{"compound": "Ga4AlAs3N2", "space_group": "C2", "system": "at 12 GPa", "method": "hybrid DFT (HSE06)", "theoretical VBM–CBM gap [eV]": 1.54}
{"compound": "monoclinic Al2In2PAs3", "space_group": "C2/m", "method": "CHGNet 0.3.0 (machine-learned potential)", "remark": "without LO-TO splitting", "ω_max(Γ) [cm^-1]": 336}
{"compound": "AgZnInS3", "space_group": "Cm", "method": "DFT (r2SCAN)", "remark": "without LO-TO splitting", "ω_max(Γ) [cm^-1]": 349}
{"compound": "CsRb3S2", "space_group": "P-4m2", "method": "hybrid DFT (HSE06)", "V/N [Å3/atom]": 40.9}
{"compound": "hexagonal Ta3C2Si", "space_group": "P63/mmc", "method": "DFT (r2SCAN)", "mass per unit volume [g/cm^3]": 12.88, "average distance from each atom to its closest neighbor [Å]": 2.280, "cell parameter a [Å]": 3.162, "c [Å]": 17.73, "average distance from the Ta site to the atoms in its nearest-neighbour shell [Å]": 2.218}
{"compound": "rhombohedral GeBi2Te4", "space_group": "R-3m", "system": "uniaxial strain ε = +0.75% along [1-100]", "method": "GFN1-xTB (tight binding)", "V/N [Å3/atom]": 28.2, "measured": "unstrained GeBi2Te4 (R-3m): volume = 29.61 Å³/atom (diffraction)"}
{"compound": "ZrRu4Al3", "space_group": "P4/mmm", "method": "MACE-MPA-0 (machine-learned potential)", "remark": "without LO-TO splitting", "ω_max(Γ) [cm^-1]": 319}
{"compound": "Ge3SSeTe", "space_group": "Cm", "method": "GLLB-SC", "remark": "doubtful", "orientationally averaged effective hole mass (harmonic average) [m_e]": 0.089}